crystal	space group	method	result	measured
Cu6SnZn6	No. 71	r²SCAN	occupation n_5p per Sn atom 3.5; band center ε_5p − E_F of occupied Sn states -3.61 eV	-
AgSbSr	No. 194	r2SCAN+rVV10	V/N 28 Å3/atom	volume 27.93 Å³/atom (diffraction)